DFT results

crystal	symmetry	system	expt.	method	computed band gap [eV]
orthorhombic intermetallic NiAg8In5	Amm2, #38	-1.5% biaxial strain in the (001) plane	-	r²SCAN	0.00
tetragonal intermetallic NiAg6Al	P4/mmm, #123	-	-	MN12-SX	0.00
orthorhombic zirconium nickel arsenide ZrNiAs	Cmcm, #63	+1.6% biaxial strain in the (001) plane	-	HSE06+D3(BJ)	0.00
trigonal intermetallic V2Re7	P-3m1, #164	-2.4% biaxial strain in the (0001) plane, other dimensions held	-	HSE06	0.00
hexagonal intermetallic Pd3Co	P63/mmc, #194	+0.75% biaxial strain in the (0001) plane	-	PBEsol	0.00
monoclinic Ga4Au4TeSe7	Pm, #6	-	-	mTASK	1.70
tetragonal intermetallic FeNi4Zn2Sn	P4/mmm, #123	on the lattice of FeIr4Zn2Sn	-	HSE06	0.00
C4S6	P21/c	-2% biaxial strain in the (010) plane	-	mTASK	2.52
BaAl2Sn2O8	P-3	-	-	HSE06	4.49
orthorhombic Ga2MgSiAs4	Ama2, #40	-	-	evGW0@r2SCAN	0.98
monoclinic C2H6Zn	P21/c, #14	at 2 GPa	-	DD-r2SCANH	6.80
brannerite-type zinc metavanadate	C2/m, #12	-1.5% biaxial strain in the (010) plane	unstrained ZnV2O6 (C2/m): band gap 2.09 eV (powder, diffuse reflectance)	r2SCAN0	4.53
HfAl2F8	C2/m	on the lattice of HfGa2F8	-	GW (G0W0@r2SCAN)	6.03
monoclinic C30H18	P21/c, #14	at 2 GPa	-	HSE06+D3	3.07
CI3F	Pnma	at 6 GPa	-	r2SCAN0	3.38
rhombohedral intermetallic La3Au2	R-3c, #167	-	-	HSE06	0.00